DFT results

Formula & Symmetry & Case & Theory & Volume per atom [Å³ per atom] & measured \\
\hline
ordered InP₀.₇₅As₀.₂₅ & P4̄m2 & - & PET-MAD-S 1.6 (machine-learned potential) & 26.4 & - \\
Nb3VN4 & P-6m2 & - & r²SCAN & 10.2 & - \\
YHg & Pm3̄m & - & LDA & 23.9 & volume 24.92 Å³/atom (diffraction) \\
BN & F-43m & -1.2% uniaxial strain along [110] & non-SCC DFTB (tight binding) & 6.3 & unstrained BN (F-43m): volume 5.91 Å³/atom (diffraction) \\
Li & Fm-3m & - & PET-OMAD-S (machine-learned potential) & 20.2 & volume 21.35 Å³/atom (diffraction) \\
Mg₂SiO₄ & Fd3̄m & at 7.5 GPa & revTPSS & 9.1 & Mg2SiO4 (Fd-3m) at ambient pressure: volume 9.36 Å³/atom (diffraction) \\
A15 V3Si & Pm-3n & - & PW91 & 13.0 & volume 13.03 Å³/atom (diffraction) \\
Ta₂Si & I4/mcm & +2% biaxial strain in the (110) plane & PET-OMAD-S (machine-learned potential) & 16.2 & - \\